Computed values

We ran PBEsol on Ag₂ScAu in Fm3̄m (remark: without LO-TO splitting) and found that its top zone-centre optical mode is 213 cm^-1.

When thallium monotelluride in I4/mcm is calculated with LDA (remark: without LO-TO splitting), the top zone-centre optical mode is 144 cm^-1.

When TaV₂TiO₈ in Pm is calculated with MACE-MPA-0 (machine-learned potential) (remark: without LO-TO splitting), the top zone-centre optical mode is 739 cm^-1.

When SnSi₃C₂Ge₂ in Pmm2 is calculated with MACE-MPA-0 (machine-learned potential) (remark: doubtful: it relaxed to a cell whose proportions differ from the given one's by over 8%; without LO-TO splitting), the top zone-centre optical mode is 663 cm^-1.

We ran PET-OMAD-S (machine-learned potential) on SiWO₅ in Pm (remark: without LO-TO splitting) and found that its top zone-centre optical mode is 1000 cm^-1.

When CdI2-type rhodium ditelluride is calculated with PBEsol (remark: without LO-TO splitting), the top zone-centre optical mode is 197 cm^-1.

When SnTiBa₂O₆ in Fm3̄m (+2.4% biaxial strain in the (001) plane, other dimensions held) is calculated with PBEsol (remark: without LO-TO splitting), the top zone-centre optical mode is 699 cm^-1.

When silicon dioxide in C2/c (-4.5% uniaxial strain along [010]) is calculated with PBEsol (remark: without LO-TO splitting), the top zone-centre optical mode is 1234 cm^-1. When unstrained SiO2 (rutile (stishovite), P42/mnm) is measured, the highest zone-centre phonon is 967 cm⁻¹ (Raman scattering).

We ran PBEsol on SiGeN₂O in P2₁ (+1% biaxial strain in the (100) plane) (remark: without LO-TO splitting) and found that its top zone-centre optical mode is 981 cm^-1.

We ran PBEsol on Cs₄SeS₄ in P4̄3m (+3% biaxial strain in the (111) plane) (remark: without LO-TO splitting) and found that its top zone-centre optical mode is 276 cm^-1.

When AlAgLi₂ in F4̄3m (on the lattice of Li2AgSn) is calculated with PBEsol (remark: without LO-TO splitting), the top zone-centre optical mode is 352 cm^-1.

When titanium orthosilicate in P6₃mc is calculated with SevenNet-0 (machine-learned potential) (remark: without LO-TO splitting), the top zone-centre optical mode is 1120 cm^-1.